Computed values

At the MS2 level, trigonal SrBaPCl [#156] shows a calculated lowest direct bandgap of 2.018 eV.
At the HSE06 level, tetragonal HfThCl8 [#119] (+1.5% (110) biaxial strain, out-of-plane dimension fixed) shows a calculated lowest direct bandgap of 4.684 eV.
According to HSE06, KHBr2 [C2/c] has a calculated lowest direct bandgap of 5.872 eV.
According to r²SCAN, tetragonal Na2TeO4 [#139] has a calculated lowest direct bandgap of 2.702 eV.
Experimentally, unstrained GeO2 (rutile, P42/mnm) has a band gap of 4.68 eV (10 K, optical absorption). At the GGA-PBEsol level, alpha-PbO2-type GeO2 ((001)-plane biaxial strain: +1.5%) shows a calculated lowest direct bandgap of 1.710 eV.
According to r²SCAN, Cd2SeS [C2/m] has a calculated lowest direct bandgap of 0.332 eV.
According to HSE06, monoclinic K2PbSTe [#11] (+1.2% shear, axes [100] and [010]) has a calculated lowest direct bandgap of 1.911 eV.
At the HSE06 level, tetragonal ordered GaP0.75Sb0.25 [#121] (in the In4P3Sb lattice) shows a calculated lowest direct bandgap of 0.188 eV.
According to vdW-DF-cx, PbSnS2 [P63mc] has a calculated lowest direct bandgap of 1.465 eV.
Experiment gives InSe (P-6m2) a band gap of 1.31 eV (4 K, near-band-edge photoluminescence peak). According to HSE06+D3, epsilon-InSe [P-6m2] has a calculated lowest direct bandgap of 1.208 eV.
At the HSE06 level, Mg3ZnO4 [Pmm2] (+1.5% biaxial strain in the (001) plane) shows a calculated lowest direct bandgap of 4.445 eV.
According to PBEsol+D3, monoclinic C3BrN [#11] (under an applied pressure of 3 GPa) has a calculated lowest direct bandgap of 2.367 eV.
According to WC, tetragonal Na5PS [#123] has a calculated lowest direct bandgap of 0.793 eV.
At the GW (G0W0 from r²SCAN) level, trigonal BaSr2HfSn2O9 [#156] shows a calculated lowest direct bandgap of 5.307 eV.
At the GGA-PBEsol level, trigonal InGaAlAs3 [#156] shows a calculated lowest direct bandgap of 0.169 eV.
According to GGA-PBEsol, KTlPb2Cl6 [R3] (+3% biaxial strain in the (10-10) plane) has a calculated lowest direct bandgap of 2.812 eV.
According to HSE06, Ga3Al2PAs4 [R3m] (-2.4% uniaxial strain along [11-20]) has a calculated lowest direct bandgap of 1.890 eV, a strain energy of 5.230 meV/atom and a uniaxial stress σ (positive in tension) of -3.146 GPa.
When unstrained In2O3 (bixbyite, Ia-3) is measured, the band gap is 2.9 eV. At the HSE12s level, bixbyite In2O3 [Ia-3] (-1.2% biaxial strain in the (001) plane) shows a calculated lowest direct bandgap of 2.974 eV.
According to HISS+SOC, tetragonal Y2SiMoO8 [#82] (+2.4% (001) biaxial strain, out-of-plane dimension fixed) has a calculated lowest direct bandgap of 4.386 eV.
According to HSE06, tetragonal ordered BeS0.5Se0.5 [#122] (under an applied pressure of 8 GPa) has a calculated lowest direct bandgap of 3.531 eV.
Experimentally, unstrained Cu2GeSe3 (Imm2) has a band gap of 0.8 eV. According to HSE12s, orthorhombic Cu2GeSe3 [Imm2] (-0.5% biaxial strain in the (010) plane) (remark: doubtful) has a calculated lowest direct bandgap of 0.329 eV.
According to r²SCAN, rhombohedral Ba3W2O9 [#166] has a calculated lowest direct bandgap of 3.179 eV.
At the RS-DDH+SOC level, RbCl2 [I4/mmm] shows a calculated lowest direct bandgap of 4.776 eV.
Measurements on BeO (wurtzite, P63mc) find a band gap of 10.63 eV (77 K, direct). At the HSE06 level, rock salt BeO shows a calculated lowest direct bandgap of 10.63 eV.